DFT results

Ge₃SSe₅ (#156)
functional: rVV10
remark: without LO-TO splitting
highest phonon wavenumber at q = 0 (without LO–TO splitting): 317 cm⁻¹

η-AuSn4 (Ccce), +1.6% uniaxial strain along [001], other dimensions held
functional: PET-OMat-S (machine-learned potential)
softest optical mode frequency at q = 0 (negative if unstable): 27.17 cm⁻¹

AlZnAuSc (#216)
functional: PET-OMAD-S (machine-learned potential)
compression modulus: 104 GPa

RuGe (Pm-3m)
functional: PET-OMAD-S (machine-learned potential)
remark: without LO-TO splitting
highest phonon wavenumber at q = 0 (without LO–TO splitting): 169 cm⁻¹

WZ aluminum arsenide, -3.6% uniaxial strain along [0001]
functional: SG4
cell volume per atom: 22.3 Å^3/atom
observed: unstrained AlAs (F-43m): volume = 22.67 Å³/atom (diffraction)

dimanganese nitride (Mn₂N) (#194), +2.4% biaxial strain in the (0001) plane
functional: r²SCAN
softest optical mode frequency at q = 0 (negative if unstable): 166.5 cm⁻¹

LaIrP (I41md)
functional: r²SCAN
E_f: -1.33 eV/atom

kesterite CZTS, +3% uniaxial strain along [001]
functional: HSE
calculated minimum vertical band gap: 1.414 eV
energy difference ΔE with respect to the unstrained lattice: 3.055 meV per atom
uniaxial stress (tension positive): 1.663 GPa

ordered TiSi₀.₇₅Ge₀.₂₅S (#121)
functional: GGA-PBEsol
cell volume per atom: 14.6 Å^3/atom

HfNbSn (Fmm2)
functional: AM05
cell volume per atom: 19.8 Å^3/atom

magnesium germanium nitride (MgGeN₂) (#166)
functional: GGA-PBEsol
static dielectric constant κ: 21.8

CsCl-type RuTi
functional: vdW-DF2
remark: without LO-TO splitting
highest phonon wavenumber at q = 0 (without LO–TO splitting): 199 cm⁻¹

TaNa₂RbSe₄ (#121)
functional: PET-OMat-S (machine-learned potential)
cell volume per atom: 33.1 Å^3/atom

SnWNbP (#44)
functional: PET-OMat-S (machine-learned potential)
compression modulus: 156 GPa

ZrNi2Sn (P63/mmc), on the lattice of ZrNi2Al
functional: GGA-PBEsol
phonon-induced electrical resistivity parallel to the basal plane at room temperature: 20.57 micro-ohm cm
c-axis ρe-ph at room temperature: 61.60 micro-ohm cm
λ: 0.319
electron mean free path (EMFP) at room temperature: 6.604 nm

ordered Ta₂W₀.₅Mo₀.₅Ru (#38)
functional: GGA-PBEsol
remark: without LO-TO splitting
highest phonon wavenumber at q = 0 (without LO–TO splitting): 245 cm⁻¹

orthorhombic beryllium silicon nitride (#33), -1.6% biaxial strain in the (001) plane
functional: r²SCAN
cell volume per atom: 8.1 Å^3/atom
observed: unstrained BeSiN2 (Pna21): volume = 8.36 Å³/atom (diffraction)

In₂TeSeH₂ (#187)
functional: r²SCAN
cell volume per atom: 18.2 Å^3/atom

calcium thioaluminate (CaAl₂S₄) (#66)
functional: DFT-LDA
remark: doubtful
reciprocal of the direction-averaged inverse hole effective mass: 0.767 m_e

barium aluminum niobate (Ba₂AlNbO₆) (#225), at 3 GPa
functional: GGA-PBEsol
cell volume per atom: 12.3 Å^3/atom

Al₂Ga₂BSb₅ (#160)
functional: optB88-vdW
remark: doubtful: it includes the strain energy of another functional's geometry
E_f: 0.00 eV/atom

SnS (Pnma), -1.2% uniaxial strain along [001]
functional: GGA-PBEsol
energy difference ΔE with respect to the unstrained lattice: 0.366 meV per atom
uniaxial stress (tension positive): -0.343 GPa

Ba2IrO4 (I4/mmm)
functional: HSE12+SOC
cell volume per atom: 15.2 Å^3/atom

In₂B₃N₅ (#119)
functional: r²SCAN+D4
remark: doubtful
reciprocal of the direction-averaged inverse hole effective mass: 0.512 m_e

Ga₂Ba₃O₆ (#139)
functional: DFT-LDA
cell volume per atom: 14.7 Å^3/atom

InIrTiCa (#216)
functional: WC
remark: doubtful: it includes the strain energy of another functional's geometry
E_f: -0.33 eV/atom

Cd3HgS3Te (Cm)
functional: GGA-PBEsol
E_f: -0.46 eV/atom

AuRuMo (#42)
functional: GGA-PBEsol
cell volume per atom: 15.4 Å^3/atom

Hg₂SiS₄ (#121)
functional: HSE
compression modulus: 37 GPa

ordered ZnS₀.₂₅Te₀.₇₅ (#121)
functional: PBEsol+D3
cell volume per atom: 25.5 Å^3/atom

ordered Ta₀.₇₅Nb₀.₂₅CoSi (#215)
functional: SevenNet-0 (machine-learned potential)
modulus of rigidity (Hill average): 44.94 GPa
E_Hill: 125.9 GPa
frequency of the highest optical mode at Γ in the computed cell: 321.7 cm⁻¹
E_mix (ref. NbCoSi and TaCoSi, both F-43m): -2.722 meV per atom
isotropic Poisson ratio (VRH): 0.400
isotropic aggregate VP: 5.438 km s⁻¹

tetragonal platinum(II) sulfide, -0.8% biaxial strain in the (110) plane
functional: r²SCAN
softest optical mode frequency at q = 0 (negative if unstable): 108.8 cm⁻¹